First-principles data

Within DFT-LDA, ZrSc5VTe2 (No. 38) is found to have an E_form of -0.60 eV/atom.

A neutral vacancy on the tungsten sublattice in WCr2Si6 (No. 21) (pure-element reservoirs, 36-atom supercell) was studied in r2SCAN meta-GGA (remark: doubtful: it includes the strain energy of another functional's geometry), where its defect formation enthalpy ΔHf equals 2.78 eV.

The (010) surface of W3GeSi5 (Fmm2) (20.5 Å film) was studied in r2SCAN+SOC, where its density of electronic states g(E) within roughly 0.2 eV on either side of the Fermi level equals 0.291 states/eV per atom.

Within DFT (PBEsol), Ta2MoReS4Te4 (No. 6) (remark: doubtful: it includes the strain energy of another functional's geometry) is found to have an excess enthalpy over a mechanical mixture of Pm Mo3ReS4Te4 and Pm Ta3ReS4Te4 of -24.35 meV/atom.

Bi substituting for Te (site 3 of 8) in TiMo3Te8 (Pm) (6.25% Bi) was studied in DFT-LDA, where its density of electronic states g(E) within roughly 0.4 eV on either side of the Fermi level equals 0.528 states/eV per atom.

A sheet of CdCl2-type CoCl2 (R-3m) (3 layers) was studied in LDA+U, where its largest local spin magnetic moment μ_spin equals 2.539 μB.

PbGe3 (11-20) (No. 156) (10.5-Å-thick slab) was studied in PBE+D3, where its work function Φ equals 4.38 eV.

MoWO4Cl4 (Pm) was studied in DFT-LDA (remark: doubtful: it includes the strain energy of another functional's geometry), where its excess enthalpy over a mechanical mixture of Pmc21 WO2Cl2 and Pmc21 MoO2Cl2 equals 1.714 meV/atom.

Within r2SCAN meta-GGA, a sheet of HfSnZr2O8 is found to have an EA of 4.96 eV.

Within HSE06 hybrid DFT, the (0001) surface of β-Sn3N4 (P63/m) (6.9 Å film) is found to have a calculated band gap of 1.20 eV. In the lab, bulk Sn3N4 (γ, spinel, Fd-3m) shows a band gap of 1.55 eV.

A (001) film of nickel monosilicide (thickness ~8 Å, Al replacing the outermost Si atoms) was studied in DFT-LDA (remark: doubtful), where its density of electronic states g(E) within roughly 0.2 eV on either side of the Fermi level equals 0.355 states/eV per atom.

A sheet of α-GeSe (Pnma) (4 layers) was studied in HSE06@PBE, where its VBM depth below vacuum equals 5.02 eV. In the lab, GeSe (orthorhombic (GeS-type, Pnma)) shows an ionisation energy of 5.47 eV (photoemission).

InScAl2O6 (P21/c) was studied in DFT (PBE), where its E_form equals -2.57 eV/atom.

Within rev-vdW-DF2, a sheet of CdI2-type germanium diiodide (2L) is found to have a VBM depth below vacuum of 5.97 eV.

HfPtSi (010) (No. 62) (7.8-Å-thick slab) was studied in revTPSS (remark: doubtful: it includes the strain energy of another functional's geometry), where its E_surf equals 2.65 J m⁻².

Within DFT (PBEsol), AuCuSn2 (10-10) (No. 164) (3.7-Å-thick slab) is found to have an E_surf of 0.70 J m⁻².

Within DFT (PBE), FeTeS (No. 31) is found to have a harmonic average of the effective mass of holes over crystal directions of 0.652 m0.

LiBSTe (No. 25) was studied in DFT (PBEsol) (remark: doubtful: the k-mesh, or the interpolation on it, may be too coarse), where its density of electronic states g(E) within roughly 0.4 eV on either side of the Fermi level equals 0.194 states/eV per atom.

Within r2SCAN meta-GGA, Cd2SeS (Pmn21) is found to have an a-axis lattice constant of 4.250 Å, a lattice parameter b of 8.510 Å, a c-axis lattice parameter of 5.999 Å, a mass per unit volume of 5.141 g/cm3, a mean NN distance of 2.575 Å and a smallest interatomic separation of 2.548 Å.

Within DFT (PBE), Y2TaNbO8 (C222) is found to have a mass per unit volume of 5.360 g/cm3, a mean NN distance of 2.025 Å, an a-axis lattice constant of 5.686 Å, a lattice parameter b of 11.11 Å, a c-axis lattice parameter of 5.685 Å and an average distance from Nb to its 6 nearest neighbors of 2.011 Å.

Within DFT (PBEsol), ordered ScTa0.5Nb0.5O4 (No. 3) (remark: doubtful: it includes the strain energy of another functional's geometry) is found to have an excess enthalpy over a mechanical mixture of P2/c ScTaO4 and P2/c ScNbO4 of -0.001 meV/atom.

ordered Sn0.75Si0.25 (No. 115) was studied in DFT-LDA, where its density of electronic states g(E) within roughly 0.4 eV on either side of the Fermi level equals 0.050 states/eV per atom and its highest Γ-point phonon frequency of the simulation cell equals 332.4 cm-1.

Within HSE06 hybrid DFT, ordered AlAs0.8Sb0.2 (11-20) (No. 160) (6.1-Å-thick slab) (remark: doubtful: the step to a band edge, which was taken from another method's bands, may not hold here) is found to have a calculated minimum direct band gap of 0.632 eV.

C54 titanium disilicide (010) (No. 70) (4.1-Å-thick slab) was studied in DFT (PBEsol), where its density of electronic states g(E) within roughly 0.2 eV on either side of the Fermi level equals 0.731 states/eV per atom.